| formula | space group | case | functional | result | experiment |
|---|---|---|---|---|---|
| tetragonal CoSrPO2 | P4/mmm | - | PET-OMat-S (machine-learned potential) | elastic stiffness constant C11 112.3 GPa; elastic stiffness constant C12 102.5 GPa; elastic stiffness constant C13 38.95 GPa; elastic stiffness constant C33 164.0 GPa; elastic stiffness constant C44 -28.87 GPa | - |
| WC-type MoN | - | -1% biaxial strain in the (10-10) plane | SevenNet-0 (machine-learned potential) | strain energy 3.106 meV/atom; direction-averaged in-plane stress σ_ip (positive for tension) -4.875 GPa | - |
| tin zirconium selenide (Sn2ZrSe6) | - | atomically thin sheet | HSE06@PBE | electron affinity (EA) 5.2 eV | - |
| orthorhombic titanium molybdenum silicide (TiMoSi2) | Pmmm | - | PW91 | density of states within about 0.2 eV of the Fermi energy 0.551 states/eV per atom; ⟨v_F⟩ 4.769 10⁵ m/s | - |
| rhombohedral In3AlAsSb3 | R3m | - | PET-OMat-S+D3(BJ) (machine-learned potential) | isotropic shear modulus μ (Hill approximation) 21.80 GPa; VRH Young's modulus 56.74 GPa; elastic stiffness constant C11 82.32 GPa; elastic stiffness constant C12 32.44 GPa; elastic stiffness constant C13 27.64 GPa; elastic stiffness constant C33 87.91 GPa | - |
| O3-RhNaO2 | - | +1.5% biaxial strain in the (0001) plane | HSE06@PBE | calculated direct gap E_g,dir 3.251 eV | unstrained RhNaO2 (R-3m): band gap = 1.8 eV (298 K, UV-vis diffuse reflectance) |
| cubic tungsten oxide (WO3) | Pm-3m | - | DFT (PBE) | V/N 14 Å^3/atom | WO3 (P21/c): volume = 13.22 Å³/atom (diffraction) |
| monoclinic SnGeBi4Se8 | C2/m | - | rVV10 | bulk elastic modulus 40 GPa | - |
| trigonal yttrium scandium gallium nitride (Y3Sc2GaN6) | P3m1 | - | PW91 | CBM effective mass 0.29 m_e | - |
| monoclinic platinum palladium nickel silicide (PtPdNi2Si4) | Pm | -0.75% uniaxial strain along [010] | DFT (PBE) | calculated bandgap energy 0.0 eV | - |
| tetragonal HfGeO4 | P-4m2 | - | AM05 | V/N 10 Å^3/atom | HfGeO4 (I41/a): volume = 10.34 Å³/atom (diffraction) |
| tetragonal strontium calcium zirconium oxide (SrCaZr2O6) | P4/mmm | on the lattice of SrCaTi2O6 | DFT (PBE) | mean nearest-neighbor separation 2.113 Å; mean Zr-site bond distance (CN = 6) 1.958 Å | - |